Simulation summary

compound & space group & case & functional & remark & result & experiment \\
\hline
TiV2O6 & Cm & - & r2SCAN+U & - & net magnetic moment μ 0.00 μB per atom & - \\
Li$_3$Co$_2$GaO$_6$ & P-3m1 & - & r2SCAN+U & without LO-TO splitting & highest-frequency Γ mode without LO–TO splitting 687 cm-1 & - \\
Zr3Mn2Ga6 & Pmmn & - & r²SCAN & - & average volume per atom 17.0 Å³/atom & - \\
SrZn(OH)$_4$·H$_2$O & P-1 & - & the Bethe-Salpeter equation (on r2SCAN's bands) & - & BSE-calculated electron–hole binding energy of the lowest-lying spin-singlet exciton 0.950 eV; E(S$_1$) − E(T$_1$) 282.4 meV; oscillator strength of the first bright exciton along its strongest polarization direction 2.717 per nm³; total oscillator strength of the lowest bright exciton 0.91 per nm³; E(first non-dark singlet) − E(S$_1$) 0.000 meV; energy of the first bright exciton relative to the lowest singlet exciton 0.000 meV & - \\
Ca8Mn3N8 & C2/m & - & r²SCAN & - & calculated band gap E$_g$ 0.00 eV & - \\
Ta$_2$Au(2 2 1) slab & P4$_2$/mnm & - & r²SCAN & - & specific surface energy 2.44 J m-2 & - \\
Ag$_2$HgSnTeS$_3$ & Cm & - & HSE & - & calculated band gap E$_g$ 0.65 eV & - \\
BaCr2O6 & Cmcm & - & r2SCANh & the magnetic order is undecided & maximum local magnetic moment 0.84 Bohr magnetons; magnetization 0.18 T; energy advantage of parallel spin alignment over the best alternative arrangement 0.0 meV per magnetic atom & - \\
Ti$_2$ReHg & P4/mmm & - & r2SCAN+rVV10 & - & density 12.13 g/cc; decomposition energy ΔE$_d$ (compound minus competing phases) -13 meV atom⁻¹; cohesive energy E$_c$ 4.98 eV/atom; electronic density of states at the Fermi level N(E$_F$) 0.67 per eV per atom & - \\
Ti5GeSi2 & I4/mcm & (102) surface & r²SCAN & - & specific surface energy 2.03 J m-2 & - \\
CoRu$_7$ & P-6m2 & - & r2SCAN, from the optical spectrum & - & Drude plasma energy ħω_p 4.98 eV & - \\
BiNiO(AsO$_4$) & P-1 & (0 0 1)-oriented surface & r2SCAN+U & - & specific surface energy 0.70 J m-2 & - \\
Heusler Co$_2$FeSi & - & - & r²SCAN & - & density 7.63 g/cc; decomposition energy ΔE$_d$ (compound minus competing phases) -43 meV atom⁻¹; cohesive energy E$_c$ 5.11 eV/atom; electronic density of states at the Fermi level N(E$_F$) 0.17 per eV per atom & - \\
Mg$_5$SeS$_4$ & I4/mmm & - & HSE & - & calculated direct gap E$_g$^dir 3.67 eV; calculated band gap with SOC 3.44 eV; density 3.01 g/cc; decomposition energy ΔE$_d$ (compound minus competing phases) 14 meV atom⁻¹ & - \\
Mg$_3$Ag$_6$Zn & P4mm & - & r2SCAN, for the best-conducting or the mean polarisation & - & lowest plasmon excitation energy (polarization-averaged or polarized along the best-conducting direction) 7.50 eV & - \\
CsMg$_4$P$_3$ & P4/mmm & - & HSEsol & - & calculated direct gap E$_g$^dir 2.02 eV; calculated band gap with SOC 1.95 eV; density 2.73 g/cc; decomposition energy ΔE$_d$ (compound minus competing phases) 2 meV atom⁻¹ & - \\
Mg$_4$Ag$_2$In$_5$ & P2/m & - & r²SCAN & - & density 6.15 g/cc; decomposition energy ΔE$_d$ (compound minus competing phases) 0 meV atom⁻¹; cohesive energy E$_c$ 2.38 eV/atom; electronic density of states at the Fermi level N(E$_F$) 0.30 per eV per atom & - \\
Nb5N6 & P63/mcm & - & phonons alone in PBEsol, at 300 K & - & electron MFP at 300 K 1.9 nm & - \\
CaCu6In6 & Immm & (010) surface & r²SCAN & - & specific surface energy 0.88 J m-2 & - \\
sphalerite ZnTe & - & - & LAK & - & average volume per atom 30.1 Å³/atom & volume 28.22 Å³/atom (diffraction) \\
CuZn$_2$InS$_4$ & Pmn2$_1$ & - & r²SCAN & - & density 4.45 g/cc; decomposition energy ΔE$_d$ (compound minus competing phases) 8 meV atom⁻¹; cohesive energy E$_c$ 3.43 eV/atom & - \\
MnTiO3 & R3c & - & derived from Berry phases for the Born charges (r2SCAN+U) & - & max. principal BEC of Ti 6.00 e & - \\
BiSc$_3$S$_6$ & P2$_1$/m & - & AMSET without the carriers' screening of phonons (r2SCAN's bands fitted to HSE06's, with spin-orbit coupling) & - & POP share of the total electron scattering rate at 900 K (pure crystal) 99 %; AMSET n-type PF_best/PF_worst at 900 K and the optimal doping for the best axis 7.0; n-type PF_max at 900 K (AMSET, best axis) 2.2 μW/(cm K²); electrical conductivity at an electron concentration of 10¹⁹ cm⁻³ and 900 K (AMSET) 1 S/cm; AMSET-calculated mobility at 900 K for an electron concentration of 10¹⁹ cm⁻³ 1 cm²/(V s) & - \\
Sc$_4$As$_3$S(0 1 0) slab & Cmmm & - & r²SCAN & - & specific surface energy 0.72 J m-2 & - \\
Na2Au2Sn & C2/c & - & Eliashberg theory (on r2SCAN's linear response, with PBEsol's spin-orbit correction) & - & linear specific heat coefficient γ$_{el}$ (r2SCAN, incl. any SOC correction) 5.26 mJ/(mol K²); T$_c$ (anisotropic Eliashberg, r2SCAN, any SOC correction included) 0.5 K; dimensionless e-ph coupling constant 0.54; T$_c$ (isotropic Migdal–Eliashberg) 0.5 K; clean-limit λ$_L$ (r2SCAN, SOC-corrected where applicable) 63 nm; intrinsic coherence length ξ$_0$ (r²SCAN, SOC-corrected where applicable) 1232 nm & - \\
CuHg$_2$GaSe$_4$ & I-42m & temperature: 300 & HSE & - & highest principal lattice thermal conductivity at 300 K from the Peierls–Boltzmann equation with the HSE06 hybrid functional 1.54 W/m-K; HSE06-BTE average κ$_{lat}$ at 300 K with no isotope scattering 1.39 W/m-K; 4-phonon scattering normalised by total scattering for heat-transporting modes at 300 K (phonon Boltzmann equation, HSE06 hybrid DFT) 30.0 %; Λ$_{50}$ at 300 K (phonon BTE, HSE06) 33.7 nm; κ$_L$ along a at 300 K (HSE06, BTE) 1.54 W/m-K; phononic thermal conductivity κ$_{ph}$ parallel to the crystallographic b axis at 300 K from the BTE at the HSE06 level 1.54 W/m-K & - \\
Sr$_2$Ga & Pnma & - & r2SCAN+rVV10 & - & density 3.85 g/cc; decomposition energy ΔE$_d$ (compound minus competing phases) 31 meV atom⁻¹; cohesive energy E$_c$ 2.62 eV/atom; electronic density of states at the Fermi level N(E$_F$) 0.50 per eV per atom & - \\
MgSnO$_3$(1 0 0) slab & Pnma & - & r²SCAN & - & specific surface energy 1.67 J m-2 & - \\
CaZnF$_4$ & I4$_1$/a & - & GGA-PBEsol & - & net magnetic moment μ 0.00 μB per atom & - \\
PbPtSe & Pca2$_1$ & - & HSE & - & calculated band gap E$_g$ 0.00 eV & - \\
Li$_2$BaGeO$_4$ & I-42m & - & HSE & - & calculated direct gap E$_g$^dir 5.73 eV; calculated band gap with SOC 5.64 eV; density 4.61 g/cc; decomposition energy ΔE$_d$ (compound minus competing phases) 34 meV atom⁻¹ & - \\
KBa$_2$Bi$_3$O$_9$ & P-3m1 & - & G₀W₀@r2SCAN & - & band narrowing at E$_F$ from r2SCAN to G0W0 -7 %; occupied bandwidth from G₀W₀ on top of r²SCAN 13.68 eV; G0W0 quasiparticle weight at the Fermi level (r2SCAN starting point) 0.678 & - \\